Computed values

compound, space group, case, functional, remark, result, lab value
V4O9, Pnma, -, "PBEsol+DMFT at 600 K, paramagnetic", -, maximum DMFT instantaneous local moment √⟨m_z²⟩ 1.62 μB; largest dynamically screened local magnetic moment along a single axis in the paramagnetic phase (DMFT) 0.93 μB; paramagnetic bandgap Eg calculated with DMFT 0.0 eV, -
Ti3CS, P63mc, -, the RPA on the bulk modulus (on r2SCAN's orbitals), -, RPA bulk modulus 152 GPa, -
Sr6Mg7H26, C2/m, -, "the RPA on a reaction (on r2SCAN's orbitals, with some energies from r2SCAN)", from its rivals and with the correction of another form of a product, average H2 desorption energy for complete release (RPA) 1.31 eV per molecule, -
CdAlSbTe, R3m, -, r2SCAN+rVV10, -, shear elastic modulus 21 GPa; Young's modulus E 55 GPa, -
Nd2(CN2)3, R-3c, -, r2SCAN meta-GGA, -, shear elastic modulus 16.4 GPa; Young's modulus E 46 GPa, -
La3Cu3Bi4, I-43d, -, HSE06 hybrid DFT, -, computed min. direct gap 0.59 eV; computed energy gap including spin-orbit interaction 0.25 eV, -
Zn2In2O5, R3m, -, r2SCAN meta-GGA, -, net magnetic moment μ 0.00 μ_B/atom, -
Ca2Mn2Ni15, R-3m, -, r2SCAN meta-GGA, -, volume per atom 12.7 Å³ per atom, -
BiAs, R3m, -, r2SCAN+rVV10, -, net magnetic moment μ 0.00 μ_B/atom, -
HfV2O6, P4_2/mnm, start: HSE06, spin-polarised G0W0@HSE06 (with PBEsol+U's spin-orbit coupling added), -, "fundamental gap from one-shot GW on top of HSE06 including spin–orbit effects 2.36 eV; CBM spin splitting (G0W0+SOC, HSE06 starting point) 0.66 eV; onset of unoccupied d states measured from EC (G0W0+SOC, HSE06 starting point) 0.00 eV", -
chalcopyrite BeSiAs2, I-42d, (100) surface, r2SCAN meta-GGA, -, surface energy per unit area 1.11 J m-2, -
Zr2CuGe4, Cmcm, (171) surface, r2SCAN meta-GGA, -, WF 4.40 eV, -
MoP3O9, Cc, -, r2SCAN+U, -, ΔEf -2.37 eV/atom, -
monoclinic Pt3Si, -, compare: mixture, BEEF-vdW, -, DFT formation energy E_form (BEEF-vdW) -0.492 eV/atom; σ(ΔEf) over the BEEF-vdW ensemble 0.092 eV/atom; ensemble spread of the energy of decomposition into competing phases 42 meV/atom; ensemble probability of stability against decomposition into its competing phases 25 %, Pt3Si (phase not stated): formation enthalpy = -0.546 eV/atom (298 K)
rocksalt NaF, -, -, r2SCAN meta-GGA, -, volume per atom 12.1 Å³ per atom, "volume = 12.44 Å³/atom (303 K, diffraction)"
C15 PrOs2, -, -, r2SCAN meta-GGA, -, ΔEf -0.04 eV/atom, -
Li3FeSi2O7, P6_3, -, "r2SCAN, at 0 K, by one route", -, spontaneous polarization Ps 5.4 μC/cm2, -
sulvanite-type Cu3NbS4, -, "temperature: 300, doping: 20", a constant relaxation time in r2SCAN with spin-orbit coupling, -, "n-type Seebeck coefficient S (CRTA, n = 10²⁰ cm⁻³, T = 300 K) -230 μV K⁻¹; thermopower at 300 K for hole doping of 10²⁰ cm⁻³ within the constant scattering time approximation 202 μV K⁻¹", -
(10-1)-oriented Sn5Se6 surface, C2/m, -, r2SCAN+rVV10, -, surface energy per unit area 0.33 J m-2, -
(111)-oriented TiV5 surface, C2/m, -, DFT (PBEsol), -, surface energy per unit area 2.69 J m-2, -
SmVSb3, Pbcm, -, r2SCAN meta-GGA, -, theoretical density 7.56 g/cc; decomposition energy (negative if stable) 14 meV/atom; DOS at the Fermi level 0.37 per eV per atom, -
Y6Ir5, Immm, -, r2SCAN meta-GGA, -, ΔEf -0.85 eV/atom, -
MnFeB3, Cmcm, "double counting: fixed, bands: pbesol, kelvin: 600", "PBEsol+DMFT at 600 K with a fixed double counting, paramagnetic", -, DMFT-calculated electronic gap of the paramagnet 0.0 eV; largest dynamically screened local magnetic moment along a single axis in the paramagnetic phase (DMFT) 1.72 μB; maximum DMFT instantaneous local moment √⟨m_z²⟩ 2.47 μB, -
(01-1)-oriented Li2BiSe3 surface, P-1, -, r2SCAN meta-GGA, -, surface energy per unit area 0.19 J m-2, -